DFT results

| Compound | Space group | Case | Theory | Calculated widest gap in the density of states around E_F [eV] | Calculated energy gap between occupied and unoccupied states [eV] | experiment |
|---|---|---|---|---|---|---|
| Lu2Si2O7 | C2/m | Rh substituting for Si, 16.7% Rh | DFT (r2SCAN) | 1.207 | 1.207 | undoped Lu2Si2O7 (C2/m): optical gap 7.15 eV (10 K, exciton peak in synchrotron VUV luminescence excitation) |
| KNaAu2Se2 | Amm2 | neutral Au_K defect, 24-atom supercell | hybrid DFT (HSE06) | 2.529 | 2.529 | - |